Within LDA, In3SbSe2 (space group I4/mmm, tetragonal) (+2.4% uniaxial strain parallel to [110]) is found to have a calculated band gap of 0.00 eV.
Within HSE06, O8Si3Ti (space group Cmmm, orthorhombic) is found to have a calculated band gap of 3.61 eV.
Within HISS+SOC, ordered Mg0.25Zn0.75Se (space group P-43m, cubic) (cell parameters taken from MgZn3S4) is found to have a calculated band gap of 3.66 eV.
vanadium molybdenum oxide (V2MoO8) (space group Cmm2, orthorhombic) (+1% uniaxial strain parallel to [100]) was studied in HSE06, where its calculated band gap equals 2.18 eV.
intermetallic Zr5Co4Cu (space group P4/mmm, tetragonal) was studied in HSE06, where its calculated band gap equals 0.00 eV.
Within CAM-B3LYP, scandium lanthanum bismuth oxide (Sc4La3BiO12) (space group P1, triclinic) ((001) plane strained biaxially by -1%) is found to have a calculated band gap of 7.58 eV.
Within evGW0@r2SCAN, Au2KPSe4 (space group I222, orthorhombic) (at 3 gigapascals) is found to have a calculated band gap of 1.49 eV.
Within PBEsol, cubic hafnium(IV) nitride (-3% uniaxial strain parallel to [110]) is found to have a calculated band gap of 0.94 eV. Experimentally, unstrained Hf3N4 (I-43d) has a band gap of 2.05 eV (soft X-ray absorption and emission spectroscopy).
Within r2SCAN+SOC, ordered GeS0.2Se0.2Te0.6 (space group Cm, monoclinic) ((001) plane strained biaxially by -1%) is found to have a calculated band gap of 0.53 eV.
rubidium thallium hafnium fluoride (RbTlHfF6) (space group P312, trigonal) (cell parameters taken from CsTlHfF6) was studied in LDA, where its calculated band gap equals 4.83 eV.
intermetallic Pt2CuZn (space group Pmm2, orthorhombic) was studied in HSE12, where its calculated band gap equals 0.00 eV.
Within HSE06, MgPbSeTe (space group R3m, rhombohedral) is found to have a calculated band gap of 0.89 eV.